Simulation summary

crystal & space group & system & functional & remark & total magnetic moment per atom [μ_B/atom] & experiment \\
\hline
CdMn5Se & P4/mmm, tetragonal & - & r2SCAN & - & 0.00 & - \\
CrKO2 & C2/m, monoclinic & - & SCAN & - & 0.00 & - \\
MoPF & P-6m2, hexagonal & - & r2SCAN & - & 0.06 & - \\
MnS & P63/mmc, hexagonal & at p = 9 GPa & LDA & - & 0.00 & - \\
spinel Ti2MnO4 & - & uniaxially strained by +1.5% along [110] & BLYP & - & 0.51 & - \\
Mn3AlC & Pm-3m & spins ferromagnetic & r2SCAN & - & 1.75 & Mn3AlC (Pm-3m): net moment 0.72 μB/atom (extrapolated to 0 K, from the saturation magnetisation, on an induction-melted alloy) \\
VSe2 & - & sheet, in-plane strain: +1%, biaxial & PBEsol & not the ground state; doubtful & 0.12 & - \\
Ni5CoAuMn & Pmmm, orthorhombic & - & PBEsol & - & 0.90 & - \\
PbO-type FeTe & - & - & LDA & - & 1.15 & - \\
Cd3Co2Eu & Cmcm, orthorhombic & - & PBE+U & - & 0.82 & - \\
CuNi3Co4 & Pmmm, orthorhombic & uniaxially strained by -3% along [010] & LDA & - & 1.02 & - \\
MnBO3 & R-3, rhombohedral & - & LDA & - & 0.20 & - \\
Co & Fm-3m, cubic & - & PBEsol & - & 1.61 & saturation moment per atom 1.7 μB (close-packed cubic) \\
Ni2CoFe & Pmmm, orthorhombic & (001) in-plane biaxial strain of -3% & r2SCAN & - & 1.49 & - \\
LuRh2Mn & Fm-3m, cubic & - & RPBE & - & 1.10 & - \\
CrMn2GaN & P4/mmm & P4/mmm order with 67% unlike pairs & LDA & doubtful & 0.44 & - \\
Ba3Eu3C2Bi2 & P63/mmc & - & PBE+U & - & 1.92 & - \\
SnFe2BaO6 & P4/mmm, tetragonal & - & PBEsol & - & 0.64 & - \\
NiScKF6 & Imma, orthorhombic & - & r2SCAN & - & 0.00 & - \\
fcc Ni & - & - & revPBE & - & 0.67 & saturation moment per atom 0.62 μB (0 K) \\
MnVAs & P4/nmm, tetragonal & (100) in-plane biaxial strain of +2.25% & MS2 & doubtful: the cells may differ in a second way, such as a distortion that only some of them made, so their differences needn't come from the stated change & 1.02 & - \\
Mn3Fe3Ga2 & C2/m & - & optB86b-vdW & - & 1.24 & - \\
Ni2Co3Mn3N2 & P-4m2, tetragonal & - & PBEsol & - & 1.04 & - \\
Al3Co2Sm & P6/mmm, hexagonal & - & r2SCAN & doubtful: the run may have ended in a false, metastable or unconverged electronic or spin state & 1.27 & - \\
WCr3O8 & Cmmm & +1.6% biaxial strain in the (001) plane, other dimensions held & PBE & - & 0.67 & - \\
FeTa4Te4Se4 & F-43m, cubic & - & PBEsol & not the ground state & 0.31 & - \\
Mn2O3 & Ia-3, cubic & uniaxially strained by +0.75% along [001] & PBEsol & - & 1.60 & - \\
AgGdS2 & R3m, rhombohedral & - & LDA & - & 1.75 & - \\
Mn5LiO8 & R3m, rhombohedral & - & PBE+U & - & 1.43 & - \\
Fe3CoB2 & Fmm2 & +0.8% uniaxial strain along [010] & PBE & - & 1.07 & - \\
L12 Ni3Pt & Pm-3m & - & PBE & - & 0.63 & saturation moment per atom 0.38 μB (Cu3Au type (L1_2), ordered, annealed, ordered; extrapolated to 0 K) \\
GaFe3Mn3Ge & P4mm, tetragonal & (001) in-plane biaxial strain of +2.25% & WC & - & 1.55 & - \\